Calculated properties

| Crystal | Symmetry | Method | Calculated energy gap [eV] | experiment |
|---|---|---|---|---|
| CaCd2Sb2 | P-3m1 | HSE | 0.81 | - |
| orthorhombic beryllium silicon nitride | - | TASK | 6.58 | - |
| smirnite (Bi2O2(TeO3)) | - | HSE | 3.14 | band gap 3.21 eV |
| MgCd(CN2)2 | R-3m | HSE | 4.34 | - |